DFT results

formula  space group  experimental value  theory  result
Na2CoH5  P4/mmm  -  PET-OMat, harmonic (on a structure that the potential relaxed and DFT didn't)  lowest zone-center optical phonon frequency (MLIP, imaginary shown as negative) 113 cm⁻¹; maximum phonon frequency at Γ from a machine-learned interatomic potential (no NAC) 1779 cm⁻¹; lowest cell-doubling zone-boundary phonon frequency (MLIP, imaginary modes shown as negative) 46 cm⁻¹; MLIP minimum phonon frequency ω_min (negative if imaginary, otherwise 0) 0 cm⁻¹; maximum phonon frequency (machine-learning potential) 1968 cm⁻¹; MLIP-predicted mean phonon wavenumber 686 cm⁻¹
MgAgSb  P4/mmm  -  PET-MAD, harmonic (on a structure that the potential relaxed and DFT didn't)  lowest zone-center optical phonon frequency (MLIP, imaginary shown as negative) 26 cm⁻¹; maximum phonon frequency at Γ from a machine-learned interatomic potential (no NAC) 240 cm⁻¹; lowest cell-doubling zone-boundary phonon frequency (MLIP, imaginary modes shown as negative) 17 cm⁻¹; MLIP minimum phonon frequency ω_min (negative if imaginary, otherwise 0) 0 cm⁻¹; maximum phonon frequency (machine-learning potential) 240 cm⁻¹; MLIP-predicted mean phonon wavenumber 110 cm⁻¹
RbSrPaO4  I4mm  -  PET-MAD, harmonic (on a structure that the potential relaxed and DFT didn't)  lowest zone-center optical phonon frequency (MLIP, imaginary shown as negative) -58 cm⁻¹; maximum phonon frequency at Γ from a machine-learned interatomic potential (no NAC) 613 cm⁻¹; lowest cell-doubling zone-boundary phonon frequency (MLIP, imaginary modes shown as negative) -190 cm⁻¹; MLIP minimum phonon frequency ω_min (negative if imaginary, otherwise 0) -190 cm⁻¹; maximum phonon frequency (machine-learning potential) 798 cm⁻¹
Mg2MnWO6  R3  -  PET-OMat, harmonic (on a structure that the potential relaxed and DFT didn't)  lowest zone-center optical phonon frequency (MLIP, imaginary shown as negative) 111 cm⁻¹; maximum phonon frequency at Γ from a machine-learned interatomic potential (no NAC) 774 cm⁻¹; lowest cell-doubling zone-boundary phonon frequency (MLIP, imaginary modes shown as negative) 88 cm⁻¹; MLIP minimum phonon frequency ω_min (negative if imaginary, otherwise 0) 0 cm⁻¹; maximum phonon frequency (machine-learning potential) 794 cm⁻¹; MLIP-predicted mean phonon wavenumber 357 cm⁻¹
CeCdF6  P21/m  -  PET-OMat, harmonic (on a structure that the potential relaxed and DFT didn't)  lowest zone-center optical phonon frequency (MLIP, imaginary shown as negative) 66 cm⁻¹; maximum phonon frequency at Γ from a machine-learned interatomic potential (no NAC) 497 cm⁻¹; lowest cell-doubling zone-boundary phonon frequency (MLIP, imaginary modes shown as negative) 42 cm⁻¹; MLIP minimum phonon frequency ω_min (negative if imaginary, otherwise 0) 0 cm⁻¹; maximum phonon frequency (machine-learning potential) 512 cm⁻¹; MLIP-predicted mean phonon wavenumber 215 cm⁻¹
CaAl2Se4  I-4  -  PET-MAD, harmonic, on a structure that the potential relaxed and DFT didn't  lowest zone-center optical phonon frequency (MLIP, imaginary shown as negative) 78 cm⁻¹; maximum phonon frequency at Γ from a machine-learned interatomic potential (no NAC) 395 cm⁻¹; lowest cell-doubling zone-boundary phonon frequency (MLIP, imaginary modes shown as negative) -40 cm⁻¹; MLIP minimum phonon frequency ω_min (negative if imaginary, otherwise 0) -41 cm⁻¹; maximum phonon frequency (machine-learning potential) 431 cm⁻¹
AlHSe  P21/m  -  PET-MAD, harmonic, on a structure that the potential relaxed and DFT didn't  lowest zone-center optical phonon frequency (MLIP, imaginary shown as negative) 58 cm⁻¹; maximum phonon frequency at Γ from a machine-learned interatomic potential (no NAC) 2237 cm⁻¹; lowest cell-doubling zone-boundary phonon frequency (MLIP, imaginary modes shown as negative) 17 cm⁻¹; MLIP minimum phonon frequency ω_min (negative if imaginary, otherwise 0) 0 cm⁻¹; maximum phonon frequency (machine-learning potential) 2265 cm⁻¹; MLIP-predicted mean phonon wavenumber 519 cm⁻¹
La2Pt2CdH5  P4/mbm  -  PET-MAD, harmonic (on a structure that the potential relaxed and DFT didn't)  lowest zone-center optical phonon frequency (MLIP, imaginary shown as negative) -20 cm⁻¹; maximum phonon frequency at Γ from a machine-learned interatomic potential (no NAC) 2015 cm⁻¹; lowest cell-doubling zone-boundary phonon frequency (MLIP, imaginary modes shown as negative) -26 cm⁻¹; MLIP minimum phonon frequency ω_min (negative if imaginary, otherwise 0) -26 cm⁻¹; maximum phonon frequency (machine-learning potential) 2015 cm⁻¹
Ge  P-3m1  Ge (Fd-3m): highest zone-centre phonon 300 cm⁻¹ (at room temperature, by Raman spectroscopy, on intrinsic Ge)  PET-MAD, harmonic (on a structure that the potential relaxed and DFT didn't)  lowest zone-center optical phonon frequency (MLIP, imaginary shown as negative) -61 cm⁻¹; maximum phonon frequency at Γ from a machine-learned interatomic potential (no NAC) 289 cm⁻¹; lowest cell-doubling zone-boundary phonon frequency (MLIP, imaginary modes shown as negative) -61 cm⁻¹; MLIP minimum phonon frequency ω_min (negative if imaginary, otherwise 0) -61 cm⁻¹; maximum phonon frequency (machine-learning potential) 289 cm⁻¹
SrLa2ON2  Immm  -  a learned potential, harmonic, on a structure that the potential relaxed and DFT didn't  lowest zone-center optical phonon frequency (MLIP, imaginary shown as negative) 101 cm⁻¹; maximum phonon frequency at Γ from a machine-learned interatomic potential (no NAC) 416 cm⁻¹; lowest cell-doubling zone-boundary phonon frequency (MLIP, imaginary modes shown as negative) 51 cm⁻¹; MLIP minimum phonon frequency ω_min (negative if imaginary, otherwise 0) 0 cm⁻¹; maximum phonon frequency (machine-learning potential) 530 cm⁻¹; MLIP-predicted mean phonon wavenumber 223 cm⁻¹
TlAg3O3  P2/c  -  PET-MAD, harmonic, on a structure that the potential relaxed and DFT didn't  lowest zone-center optical phonon frequency (MLIP, imaginary shown as negative) 27 cm⁻¹; maximum phonon frequency at Γ from a machine-learned interatomic potential (no NAC) 520 cm⁻¹; lowest cell-doubling zone-boundary phonon frequency (MLIP, imaginary modes shown as negative) 17 cm⁻¹; MLIP minimum phonon frequency ω_min (negative if imaginary, otherwise 0) 0 cm⁻¹; maximum phonon frequency (machine-learning potential) 528 cm⁻¹; MLIP-predicted mean phonon wavenumber 212 cm⁻¹
LiAlPoTe  I212121  -  PET-MAD, harmonic, on a structure that the potential relaxed and DFT didn't  lowest zone-center optical phonon frequency (MLIP, imaginary shown as negative) 42 cm⁻¹; maximum phonon frequency at Γ from a machine-learned interatomic potential (no NAC) 331 cm⁻¹; lowest cell-doubling zone-boundary phonon frequency (MLIP, imaginary modes shown as negative) 30 cm⁻¹; MLIP minimum phonon frequency ω_min (negative if imaginary, otherwise 0) 0 cm⁻¹; maximum phonon frequency (machine-learning potential) 358 cm⁻¹; MLIP-predicted mean phonon wavenumber 184 cm⁻¹
CsRb2KS4  Pmm2  -  a learned potential, harmonic, on a structure that the potential relaxed and DFT didn't  lowest zone-center optical phonon frequency (MLIP, imaginary shown as negative) 34 cm⁻¹; maximum phonon frequency at Γ from a machine-learned interatomic potential (no NAC) 483 cm⁻¹; lowest cell-doubling zone-boundary phonon frequency (MLIP, imaginary modes shown as negative) 16 cm⁻¹; MLIP minimum phonon frequency ω_min (negative if imaginary, otherwise 0) 0 cm⁻¹; maximum phonon frequency (machine-learning potential) 484 cm⁻¹; MLIP-predicted mean phonon wavenumber 133 cm⁻¹
Sr8NiN  P-3m1  -  PET-OMat, harmonic (on a structure that the potential relaxed and DFT didn't)  lowest zone-center optical phonon frequency (MLIP, imaginary shown as negative) 7 cm⁻¹; maximum phonon frequency at Γ from a machine-learned interatomic potential (no NAC) 274 cm⁻¹; lowest cell-doubling zone-boundary phonon frequency (MLIP, imaginary modes shown as negative) 3 cm⁻¹; MLIP minimum phonon frequency ω_min (negative if imaginary, otherwise 0) 0 cm⁻¹; maximum phonon frequency (machine-learning potential) 333 cm⁻¹; MLIP-predicted mean phonon wavenumber 106 cm⁻¹
BaCoSiO4  Cc  -  PET-OMat, harmonic (on a structure that the potential relaxed and DFT didn't)  lowest zone-center optical phonon frequency (MLIP, imaginary shown as negative) 38 cm⁻¹; maximum phonon frequency at Γ from a machine-learned interatomic potential (no NAC) 943 cm⁻¹; lowest cell-doubling zone-boundary phonon frequency (MLIP, imaginary modes shown as negative) -22 cm⁻¹; MLIP minimum phonon frequency ω_min (negative if imaginary, otherwise 0) -22 cm⁻¹; maximum phonon frequency (machine-learning potential) 944 cm⁻¹
TlTaB2O6  Pmn21  -  PET-MAD, harmonic (on a structure that the potential relaxed and DFT didn't)  lowest zone-center optical phonon frequency (MLIP, imaginary shown as negative) 22 cm⁻¹; maximum phonon frequency at Γ from a machine-learned interatomic potential (no NAC) 1427 cm⁻¹; lowest cell-doubling zone-boundary phonon frequency (MLIP, imaginary modes shown as negative) -38 cm⁻¹; MLIP minimum phonon frequency ω_min (negative if imaginary, otherwise 0) -38 cm⁻¹; maximum phonon frequency (machine-learning potential) 1442 cm⁻¹
Mg3B5H21  Cc  -  a learned potential, harmonic, on a structure that the potential relaxed and DFT didn't  lowest zone-center optical phonon frequency (MLIP, imaginary shown as negative) 41 cm⁻¹; maximum phonon frequency at Γ from a machine-learned interatomic potential (no NAC) 2530 cm⁻¹; lowest cell-doubling zone-boundary phonon frequency (MLIP, imaginary modes shown as negative) 26 cm⁻¹; maximum phonon frequency (machine-learning potential) 2534 cm⁻¹; MLIP-predicted mean phonon wavenumber 1090 cm⁻¹; upper-to-lower edge frequency ratio of the lowest phonon band gap (machine-learning potential, 1 if no gap) 1.08
ordered Zr0.25Ti0.75Ni3  P-3m1  -  a learned potential, harmonic, on a structure that the potential relaxed and DFT didn't  lowest zone-center optical phonon frequency (MLIP, imaginary shown as negative) 104 cm⁻¹; maximum phonon frequency at Γ from a machine-learned interatomic potential (no NAC) 296 cm⁻¹; lowest cell-doubling zone-boundary phonon frequency (MLIP, imaginary modes shown as negative) 61 cm⁻¹; MLIP minimum phonon frequency ω_min (negative if imaginary, otherwise 0) 0 cm⁻¹; maximum phonon frequency (machine-learning potential) 296 cm⁻¹; MLIP-predicted mean phonon wavenumber 206 cm⁻¹
Li4IrO4  I4/m  -  PET-OMat, harmonic (on a structure that the potential relaxed and DFT didn't)  lowest zone-center optical phonon frequency (MLIP, imaginary shown as negative) 163 cm⁻¹; maximum phonon frequency at Γ from a machine-learned interatomic potential (no NAC) 712 cm⁻¹; lowest cell-doubling zone-boundary phonon frequency (MLIP, imaginary modes shown as negative) -64 cm⁻¹; MLIP minimum phonon frequency ω_min (negative if imaginary, otherwise 0) -64 cm⁻¹; maximum phonon frequency (machine-learning potential) 712 cm⁻¹
RhPt2Al2  I4/mmm  -  PET-MAD, harmonic, on a structure that the potential relaxed and DFT didn't  lowest zone-center optical phonon frequency (MLIP, imaginary shown as negative) 55 cm⁻¹; maximum phonon frequency at Γ from a machine-learned interatomic potential (no NAC) 368 cm⁻¹; lowest cell-doubling zone-boundary phonon frequency (MLIP, imaginary modes shown as negative) 34 cm⁻¹; MLIP minimum phonon frequency ω_min (negative if imaginary, otherwise 0) 0 cm⁻¹; maximum phonon frequency (machine-learning potential) 399 cm⁻¹; MLIP-predicted mean phonon wavenumber 192 cm⁻¹
Tl2Cd3(CN2)4  C2/m  -  a learned potential, harmonic, on a structure that the potential relaxed and DFT didn't  lowest zone-center optical phonon frequency (MLIP, imaginary shown as negative) 27 cm⁻¹; maximum phonon frequency at Γ from a machine-learned interatomic potential (no NAC) 1993 cm⁻¹; lowest cell-doubling zone-boundary phonon frequency (MLIP, imaginary modes shown as negative) 10 cm⁻¹; MLIP minimum phonon frequency ω_min (negative if imaginary, otherwise 0) 0 cm⁻¹; maximum phonon frequency (machine-learning potential) 2185 cm⁻¹; MLIP-predicted mean phonon wavenumber 482 cm⁻¹
CsPbBr3  Pnma  -  a learned potential, harmonic, on a structure that the potential relaxed and DFT didn't  lowest zone-center optical phonon frequency (MLIP, imaginary shown as negative) 19 cm⁻¹; maximum phonon frequency at Γ from a machine-learned interatomic potential (no NAC) 158 cm⁻¹; lowest cell-doubling zone-boundary phonon frequency (MLIP, imaginary modes shown as negative) 12 cm⁻¹; MLIP minimum phonon frequency ω_min (negative if imaginary, otherwise 0) 0 cm⁻¹; maximum phonon frequency (machine-learning potential) 159 cm⁻¹; MLIP-predicted mean phonon wavenumber 71 cm⁻¹
Na3GdO3  Pm-3m  -  a learned potential, harmonic, on a structure that the potential relaxed and DFT didn't  lowest zone-center optical phonon frequency (MLIP, imaginary shown as negative) 136 cm⁻¹; maximum phonon frequency at Γ from a machine-learned interatomic potential (no NAC) 396 cm⁻¹; lowest cell-doubling zone-boundary phonon frequency (MLIP, imaginary modes shown as negative) 75 cm⁻¹; MLIP minimum phonon frequency ω_min (negative if imaginary, otherwise 0) 0 cm⁻¹; maximum phonon frequency (machine-learning potential) 595 cm⁻¹; MLIP-predicted mean phonon wavenumber 259 cm⁻¹
AgAlAsCl7  P63mc  -  PET-MAD, harmonic (on a structure that the potential relaxed and DFT didn't)  lowest zone-center optical phonon frequency (MLIP, imaginary shown as negative) -34 cm⁻¹; maximum phonon frequency at Γ from a machine-learned interatomic potential (no NAC) 550 cm⁻¹; lowest cell-doubling zone-boundary phonon frequency (MLIP, imaginary modes shown as negative) -33 cm⁻¹; MLIP minimum phonon frequency ω_min (negative if imaginary, otherwise 0) -34 cm⁻¹; maximum phonon frequency (machine-learning potential) 550 cm⁻¹
BOF  Amm2  -  PET-MAD, harmonic (on a structure that the potential relaxed and DFT didn't)  lowest zone-center optical phonon frequency (MLIP, imaginary shown as negative) 165 cm⁻¹; maximum phonon frequency at Γ from a machine-learned interatomic potential (no NAC) 1309 cm⁻¹; lowest cell-doubling zone-boundary phonon frequency (MLIP, imaginary modes shown as negative) -61 cm⁻¹; MLIP minimum phonon frequency ω_min (negative if imaginary, otherwise 0) -61 cm⁻¹; maximum phonon frequency (machine-learning potential) 1503 cm⁻¹
NaAg3Bi2O6  P6322  -  a learned potential, harmonic, on a structure that the potential relaxed and DFT didn't  lowest zone-center optical phonon frequency (MLIP, imaginary shown as negative) -27 cm⁻¹; maximum phonon frequency at Γ from a machine-learned interatomic potential (no NAC) 650 cm⁻¹; lowest cell-doubling zone-boundary phonon frequency (MLIP, imaginary modes shown as negative) -26 cm⁻¹; MLIP minimum phonon frequency ω_min (negative if imaginary, otherwise 0) -27 cm⁻¹; maximum phonon frequency (machine-learning potential) 650 cm⁻¹
Cu7S8  R-3m  -  PET-MAD, harmonic (on a structure that the potential relaxed and DFT didn't)  lowest zone-center optical phonon frequency (MLIP, imaginary shown as negative) 18 cm⁻¹; maximum phonon frequency at Γ from a machine-learned interatomic potential (no NAC) 486 cm⁻¹; lowest cell-doubling zone-boundary phonon frequency (MLIP, imaginary modes shown as negative) 12 cm⁻¹; MLIP minimum phonon frequency ω_min (negative if imaginary, otherwise 0) 0 cm⁻¹; maximum phonon frequency (machine-learning potential) 486 cm⁻¹; MLIP-predicted mean phonon wavenumber 200 cm⁻¹
Rb2Sn2O3  R-3m  -  a learned potential, harmonic, on a structure that the potential relaxed and DFT didn't  lowest zone-center optical phonon frequency (MLIP, imaginary shown as negative) 56 cm⁻¹; maximum phonon frequency at Γ from a machine-learned interatomic potential (no NAC) 718 cm⁻¹; lowest cell-doubling zone-boundary phonon frequency (MLIP, imaginary modes shown as negative) 42 cm⁻¹; MLIP minimum phonon frequency ω_min (negative if imaginary, otherwise 0) 0 cm⁻¹; maximum phonon frequency (machine-learning potential) 755 cm⁻¹; MLIP-predicted mean phonon wavenumber 210 cm⁻¹
K2Ba4W2O11  P1  -  PET-MAD, harmonic (on a structure that the potential relaxed and DFT didn't)  lowest zone-center optical phonon frequency (MLIP, imaginary shown as negative) 53 cm⁻¹; maximum phonon frequency at Γ from a machine-learned interatomic potential (no NAC) 841 cm⁻¹; lowest cell-doubling zone-boundary phonon frequency (MLIP, imaginary modes shown as negative) -23 cm⁻¹; MLIP minimum phonon frequency ω_min (negative if imaginary, otherwise 0) -23 cm⁻¹; maximum phonon frequency (machine-learning potential) 849 cm⁻¹
CsKU2Si4O14  Amm2  -  PET-OMat, harmonic (on a structure that the potential relaxed and DFT didn't)  lowest zone-center optical phonon frequency (MLIP, imaginary shown as negative) 42 cm⁻¹; maximum phonon frequency at Γ from a machine-learned interatomic potential (no NAC) 1144 cm⁻¹; lowest cell-doubling zone-boundary phonon frequency (MLIP, imaginary modes shown as negative) 33 cm⁻¹; MLIP minimum phonon frequency ω_min (negative if imaginary, otherwise 0) 0 cm⁻¹; maximum phonon frequency (machine-learning potential) 1163 cm⁻¹; MLIP-predicted mean phonon wavenumber 401 cm⁻¹
LaCoO3  P-1  LaCoO3 (R-3c): highest zone-centre phonon 677 cm⁻¹ (Raman)  PET-OMat, harmonic, on a structure that the potential relaxed and DFT didn't  lowest zone-center optical phonon frequency (MLIP, imaginary shown as negative) 80 cm⁻¹; maximum phonon frequency at Γ from a machine-learned interatomic potential (no NAC) 507 cm⁻¹; lowest cell-doubling zone-boundary phonon frequency (MLIP, imaginary modes shown as negative) 69 cm⁻¹; MLIP minimum phonon frequency ω_min (negative if imaginary, otherwise 0) 0 cm⁻¹; maximum phonon frequency (machine-learning potential) 507 cm⁻¹; MLIP-predicted mean phonon wavenumber 270 cm⁻¹
GdGaWO6  P21  -  PET-OMat, harmonic (on a structure that the potential relaxed and DFT didn't)  lowest zone-center optical phonon frequency (MLIP, imaginary shown as negative) 86 cm⁻¹; maximum phonon frequency at Γ from a machine-learned interatomic potential (no NAC) 896 cm⁻¹; lowest cell-doubling zone-boundary phonon frequency (MLIP, imaginary modes shown as negative) 40 cm⁻¹; MLIP minimum phonon frequency ω_min (negative if imaginary, otherwise 0) 0 cm⁻¹; maximum phonon frequency (machine-learning potential) 946 cm⁻¹; MLIP-predicted mean phonon wavenumber 348 cm⁻¹